Calculated properties

Formula  Space group  System  Method  Result  experimental value
BaCaGe4S10  P1  -  RS-DDH  calculated minimum direct band gap 1.769 eV  -
chalcopyrite MgSiN2  -  +4.5% [110] uniaxial strain, lateral dimensions fixed  WC  calculated minimum direct band gap 3.564 eV  MgSiN2 (Pna21): smallest direct gap 6.35 eV (film, optical transmittance)
SiO2  Ibam  -3.6% biaxial strain parallel to (010), zero out-of-plane strain  rev-vdW-DF2  calculated minimum direct band gap 5.875 eV  unstrained SiO2 (P42/mnm): optical gap 8.75 eV (single crystal, 290 K, optical absorption threshold)
GeSi2  I41/amd  +2.4% biaxial strain in the (001) plane, other dimensions held  GFN1-xTB (tight binding)  calculated minimum direct band gap 0.188 eV  -
Sc2PbTiO6  R3  -  HSE06  calculated minimum direct band gap 3.978 eV  -
NaYIn2Br6  R3  +5.4% shear strain between [0001] and [11-20]  r2SCAN+rVV10+SOC  calculated minimum direct band gap 3.458 eV  -
CuI  C2/m  -  rVV10  calculated minimum direct band gap 1.711 eV  CuI (γ, zincblende, F-43m): band gap 3.12 eV (0 K, direct)
Zn2HgPI3  Pm  -  PBEsol  calculated minimum direct band gap 1.349 eV  -
KLi2SbS4  I-42m  +1.5% [110]/[001] shear strain  HISS  calculated minimum direct band gap 3.780 eV  -
Mg3N2  P63/mmc  +2% biaxial strain in the (0001) plane  HSE06  calculated minimum direct band gap 2.434 eV  unstrained Mg3N2 (anti-bixbyite, Ia-3): band gap 2.8 eV
Ba2HFBr2  P-4m2  -  vdW-DF2  calculated minimum direct band gap 3.962 eV  -
ordered Mg0.5Cd0.5O  C2/c  -  PBEsol+D3(BJ)  calculated minimum direct band gap 1.211 eV  -
CuHg2GaS4  I-42m  -  r2SCAN0+SOC  calculated minimum direct band gap 2.034 eV  -
CaHN  I4mm  -  optB88-vdW  calculated minimum direct band gap 2.200 eV  -
In2AlP2As  I-4m2  in the Ga2AlP2As lattice  RS-DDH  calculated minimum direct band gap 2.207 eV  -
ZnGeO3  Amm2  -  r2SCANh  calculated minimum direct band gap 2.993 eV  -
ZnTe  F-43m  +2.25% biaxial strain in the (111) plane, other dimensions held  DSH  calculated minimum direct band gap 2.124 eV  unstrained ZnTe (zincblende, F-43m): band gap 2.3 eV
ordered Mg0.75Zn0.25Te  P-43m  +4.5% equibiaxial strain in (111)  HSE06  calculated minimum direct band gap 2.260 eV  -
Ga2AlN3  P3m1  +3% uniaxial strain along [0001], other dimensions held  DD-RSH-CAM  calculated minimum direct band gap 3.751 eV  Ga2AlN3 (alloy, P63mc): band gap 4.09 eV (film, photoluminescence peak)
SnGeSiO6  P312  -4.5% biaxial strain in the (0001) plane, other dimensions held  HSE06  calculated minimum direct band gap 6.055 eV; strain energy per atom 88.84 meV/atom; average in-plane stress (tensile positive) -36.66 GPa  -
V2O5  Pmmn  in the Ta2O5 lattice  DD-r2SCANH  calculated minimum direct band gap 2.521 eV  unstrained V2O5 (Pmmn): smallest direct gap 2.3 eV (powder, diffuse reflectance)
BaPdO3  P63mc  -  HSE06  calculated minimum direct band gap 3.534 eV  -
ZnS  R3m  in the ZnSe lattice  MS2  calculated minimum direct band gap 1.919 eV  unstrained ZnS (sphalerite, F-43m): band gap 3.7 eV (0 K)
Cs3PS3  R3m  +1.5% [1-100] uniaxial strain  TM  calculated minimum direct band gap 2.500 eV  -